Computed values

orthorhombic SnNi<sub>5</sub>GeSi<sub>3</sub> [Cmc2<sub>1</sub>] | r2SCAN | volume: 13 Å³ per atom
monoclinic InIBr [C2/c] | r2SCAN+rVV10 | magnetic moment: 0.0 μB per atom
monoclinic CoCrSiP [P2<sub>1</sub>] | r2SCAN | largest atomic moment: 0.80 μB | magnetisation: 0.00 T | size of the spin polarisation at Fermi level: 93 % | lead of parallel spins over the best other order: -25.2 meV per magnetic atom
CaYbAs [I4/mmm] | r2SCAN | density: 6.05 g/cm³ | energy above competing phases: 98 meV/atom | cohesive energy: 3.40 eV/atom | states at Fermi level: 0.83 per eV per atom
RbK2Au3Bi2 [R-3m] | r2SCAN+rVV10 | volume: 31 Å³ per atom
tetragonal Rh<sub>2</sub>NpAs<sub>2</sub> [P4/nmm] | PBE | volume: 18 Å³ per atom
tetragonal CdHgBaAs<sub>2</sub> [I-4m2] | r2SCAN+rVV10 | density: 7.67 g/cm³ | energy above competing phases: 78 meV/atom | cohesive energy: 2.71 eV/atom | states at Fermi level: 0.03 per eV per atom
cubic ReTl<sub>2</sub>F<sub>6</sub> [Fm-3m] | r2SCAN+rVV10 | largest atomic moment: 1.46 μB | magnetisation: 0.00 T | lead of parallel spins over the best other order: -1 meV per magnetic atom
triclinic NaCo2(SeO4)2(OH)2 [P-1, triclinic] | r2SCAN+U | theoretical band gap: 1.2 eV
LuMnCo4 [P63mc] | r2SCAN | largest atomic moment: 3.88 μB | magnetisation: 1.48 T | size of the spin polarisation at Fermi level: 70 % | lead of parallel spins over the best other order: 127 meV per magnetic atom
Hf4Os7As6 [Im-3m] | PBE | theoretical band gap: 0.0 eV
monoclinic ThGeF<sub>8</sub> [Pm] | r2SCAN+rVV10 | volume: 15 Å³ per atom
cubic PdAsS [P2<sub>1</sub>3] | r2SCAN | volume: 18 Å³ per atom; vs observed: volume 17.56 Å³/atom (diffraction)
hexagonal ZnBe<sub>5</sub>Zr<sub>3</sub> [P-62m] | r2SCAN | density: 4.98 g/cm³ | energy above competing phases: 39 meV/atom | cohesive energy: 4.38 eV/atom | states at Fermi level: 0.53 per eV per atom
Ca2OCl2 [P-3m1] | r2SCAN+rVV10 | density: 2.66 g/cm³ | energy above competing phases: 169 meV/atom | cohesive energy: 4.83 eV/atom
WICl3 [Immm] | HSE06 with spin-orbit coupling | excess of the least direct gap over the band gap by HSE06 with spin-orbit coupling: 0.22 eV | narrowing of HSE06's band gap by spin-orbit coupling: -0.02 eV
monoclinic Ru<sub>2</sub>Ba<sub>2</sub>O<sub>7</sub> [C2] | r2SCAN | formation energy: -1.8 eV per atom
rhombohedral thallium(I) hexafluoroantimonate [R-3] | HSE06 | theoretical least direct gap: 5.68 eV
orthorhombic RhRu<sub>2</sub>V [Cmcm], non-spin-polarized | r2SCAN | formation energy: -0.2 eV per atom
Ba5AuSb3 [P63/mcm] | r2SCAN | magnetic moment: 0.0 μB per atom
orthorhombic Cu<sub>2</sub>Zr<sub>7</sub>Te<sub>2</sub> [Imm2] | r2SCAN | formation energy: -0.4 eV per atom
orthorhombic VTaP [Pnma] | r2SCAN | volume: 14 Å³ per atom
tetragonal MnRb<sub>2</sub>ICl<sub>3</sub> [I4mm] | r2SCAN+U+rVV10 | formation energy: -1.9 eV per atom
hexagonal lithium iodide [P6<sub>3</sub>/mmc] | r2SCAN | density: 4.10 g/cm³ | energy above competing phases: 25 meV/atom | cohesive energy: 2.78 eV/atom; vs observed: LiI (B1, Fm-3m): density 4.06 g/cm³; LiI (Fm-3m): cohesive energy 2.7808 eV per atom (298 K)